1. LaInOTe₂ in Aem2, #39: HSE06 hybrid DFT calculated band gap 1.1 eV
2. GdScO₃ (gadolinium scandate) in Pnma, #62: DFT (PBEsol) (remark: without LO-TO splitting) highest zone-center phonon frequency 654 cm-1; vs experimental value: highest zone-centre phonon 669 cm⁻¹ (single crystal, polarized Raman scattering at room temperature)